Computed values

YSb3S6 (Pmn21, orthorhombic) by HSEsol -> calculated band gap 1.8 eV
SnRbCl3 (Pnma, orthorhombic) by HSE06 hybrid DFT -> calculated band gap 4.0 eV
Nb4MgLi2O8 (P2/m, monoclinic) by DD-r2SCANH with spin-orbit coupling -> calculated band gap 2.4 eV
Ga3ScLu2O9 (P63cm, hexagonal) by HSE06 hybrid DFT -> calculated band gap 4.7 eV
AlCaSr2O4F (Fmmm, orthorhombic) by HSE06 hybrid DFT -> calculated band gap 6.1 eV
Al4Si3O12 (C2/m, monoclinic) by HSE06 hybrid DFT -> calculated band gap 6.6 eV
CoAl3O6 (R3) by DD-r2SCANH -> calculated band gap 6.0 eV
Sr4GeSiB4O14 (P1, triclinic) by G0W0 with spin-orbit coupling -> calculated band gap 7.8 eV
ScPSe4 (C2/m) by HSE06 hybrid DFT -> calculated band gap 1.7 eV
AlCuCoTa (F-43m, cubic) by HSE06 hybrid DFT -> calculated band gap 0.0 eV
Sn3GeTe4 (R3m) by HSE06 hybrid DFT -> calculated band gap 0.3 eV
tellurite (TeO2) by HSE06 hybrid DFT -> calculated band gap 3.4 eV [observed: optical gap 3.7 eV (optical absorption)]
SiO2 (P21, monoclinic) by HSE06 hybrid DFT -> calculated band gap 1.6 eV [observed: SiO2 (amorphous, fused silica): band gap 9.0 eV (298 K)]
Cr2Co4O9 (P321, trigonal) by HSE06 hybrid DFT -> calculated band gap 3.4 eV
Y3PS3 (R3c) by r2SCAN meta-GGA -> calculated band gap 1.2 eV
wurtzite HgS (P63mc) by HSE06 hybrid DFT -> calculated band gap 0.5 eV [observed: HgS (phase not stated): band gap 2.0 eV (pigment vermilion)]
LaLi6As3 (R-3m, rhombohedral) by HSE06 hybrid DFT -> calculated band gap 0.9 eV
Sc2YO4 (Cmcm, orthorhombic) by DFT (PBEsol) -> calculated band gap 0.0 eV
NaLuMg2Cd4Te8 (P-3m1) by HSE06 hybrid DFT -> calculated band gap 2.0 eV
calcite LuBO3 by HSE06 hybrid DFT -> calculated band gap 7.0 eV
Hf3InN (Cmcm) by r2SCAN meta-GGA -> calculated band gap 0.0 eV
Cu4GeO4 (I41/a, tetragonal) by r2SCAN+U -> calculated band gap 1.0 eV
wurtzite CdO (P63mc, hexagonal) by HSE06 hybrid DFT -> calculated band gap 1.1 eV [observed: CdO (Fm-3m): optical gap 2.3 eV]
RuFeSi2 (P21, monoclinic) by HSE06 hybrid DFT -> calculated band gap 0.3 eV